Calculated properties

1. K10Na5Al5H26 [Imm2]: r2SCAN meta-GGA density 1.67 g/cm³, energy above competing phases 25 meV/atom, cohesive energy 2.31 eV/atom, states at Fermi level 0.02 per eV per atom
2. Cs<sub>2</sub>LaBiTe<sub>4</sub> [R-3m, rhombohedral]: HSE06+D3 calculated band gap 1.70 eV
3. ThTiO<sub>4</sub> [I4<sub>1</sub>/amd, tetragonal]: HSE06 hybrid DFT calculated least direct gap 5.80 eV, density 6.44 g/cm³
4. CaHo2Te4 [R-3m]: GGA-PBE density 5.89 g/cm³ [experimental value: CaHo2Te4 (rhombohedral): density = 6.15 g/cm³]
5. Cr<sub>2</sub>V<sub>3</sub>Se<sub>6</sub> [P-31m, trigonal]: r2SCAN meta-GGA (remark: the magnetic order is undecided) magnetic moment 0.00 μB/atom
6. MnTi2O4 [P41]: r2SCAN+U volume 11.6 Å³/atom
7. YFe2AsN [Cmcm]: r2SCAN meta-GGA lead of parallel spins over the best other order -127 meV per magnetic atom
8. Sr2PdO3 [Immm]: r2SCAN+rVV10 bulk modulus 114 GPa
9. SrFe<sub>2</sub>O<sub>4</sub> [P2<sub>1</sub>/m, monoclinic]: r2SCAN+U volume 13.1 Å³/atom [experimental value: SrFe2O4 (P21/c): volume = 14.32 Å³/atom (diffraction)]
10. HoBS<sub>3</sub> [P6<sub>3</sub>/m, hexagonal]: r2SCAN+rVV10 density 4.15 g/cm³, energy above competing phases 125 meV/atom
11. Lu<sub>6</sub>MnSb<sub>2</sub> [P-62m, hexagonal]: r2SCAN meta-GGA largest atomic moment 3.37 μB, magnetisation 0.03 T, size of the spin polarisation at Fermi level 36 %, lead of parallel spins over the best other order 27 meV per magnetic atom
12. LiBiO<sub>2</sub> [Fdd2, orthorhombic]: r2SCAN+rVV10 calculated band gap 1.76 eV
13. EuBe3Al2O7 [Cm]: r2SCAN meta-GGA density 4.86 g/cm³, energy above competing phases 52 meV/atom, cohesive energy 6.22 eV/atom
14. Cs<sub>4</sub>KMnS<sub>4</sub> [C2/c, monoclinic]: GGA-PBE calculated band gap 0.41 eV
15. magnesium fluoride [Fd-3m, cubic]: r2SCAN+U volume 26.5 Å³/atom [experimental value: MgF2 (P42/mnm): volume = 10.87 Å³/atom (diffraction)]
16. TiNiAs [P-62m]: r2SCAN meta-GGA bulk modulus 168 GPa